First-principles data

PBEsol gives RbHgAuS2 (Cmme) a ΔH_f of -0.51 eV per atom.
HSE06 predicts that CeCoGe3 (I4mm) (+1% strain applied along the [100] axis) has a DOS within ~0.2 eV of E_F of 0.407 states/eV per atom, an energy relative to the unstrained structure of 0.367 meV atom⁻¹ and an applied uniaxial stress (σ > 0 for tension) of 1.202 GPa.
HSE06 predicts that NaCaCdSb (F-43m) has a calculated lowest direct bandgap of 0.257 eV.
LDA gives Y2AlN3 (P-3m1) (fixed Sc2AlN3 cell) a DOS within ~0.2 eV of E_F of 0.021 states/eV per atom.
r2SCAN predicts that Cu2Zn3 (P-3m1) has a ρ_ph(300 K) in the ab plane of 9.344 μΩ·cm, a phonon resistivity ρ_ph parallel to c at T = 300 K of 10.21 μΩ·cm, an electron-phonon coupling strength λ of 0.628 and a 300 K electron mean free path of 8.799 nm. When Cu0.4Zn0.6 (alloy, γ, I-43m) is measured, the resistivity is 12 μΩ cm (298 K, approximate, read from composition curve).
r²SCAN+D3(BJ) gives Zr4S2Te5Se (P1) a mean bond length at the Te site for 3-fold coordination of 2.910 Å.
PET-MAD-S 1.6 (machine-learned potential) predicts that InGa3P2Sb2 (P-4m2) (biaxial ε_∥ = -3%, (001) plane) (remark: without LO-TO splitting) has a maximum zone-center phonon frequency (no LO-TO splitting) of 347 cm⁻¹.
BEEF-vdW gives Ba2ZrPdO6 (Fm-3m) a ΔH_f of -2.44 eV per atom.
r2SCAN gives V2WRh (P4/mmm) (fixed Ti2WRh cell) an average distance from each atom to its closest neighbor of 2.691 Å and a mean V-site bond distance (CN = 8) of 2.707 Å.
HSE12s predicts that BaPtSi3 (I4mm) has a calculated energy gap of 0.00 eV. Experimentally, it has a band gap of 0 eV (a metal, no gap).
PBEsol predicts that Sr2CaAl (P4mm) has a bulk modulus K of 20 GPa.
r2SCAN predicts that Zn8Se5Te3 (P3m1) has a lowest q = 0 optical phonon frequency ν_opt (minus sign if imaginary) of 23.04 cm⁻¹, an average κ_L at 300 K of 9.369 W/(m K), a κ_L perpendicular to c at 300 K of 10.42 W/(m K), a c-axis κ_lat at 300 K of 7.265 W/(m K) and an isotopically pure lattice thermal conductivity κ_pure at 300 K, averaged over x, y and z of 9.786 W/(m K).
PBEsol predicts that MgZr3 (Pmmn) (remark: without LO-TO splitting) has a maximum zone-center phonon frequency (no LO-TO splitting) of 268 cm⁻¹.
r2SCAN gives Mn4Zn3GaSi4 (Amm2) a volume per atom of 13.8 Å3/atom.
r2SCAN gives B2NP (P-4m2) (biaxial ε_∥ = -1%, (001) plane) a calculated energy gap of 0.69 eV.
PET-OMAD-S+D3(BJ) (machine-learned potential) predicts that TiSiC2 (P6_3mc) has a ΔH_f of -0.08 eV per atom.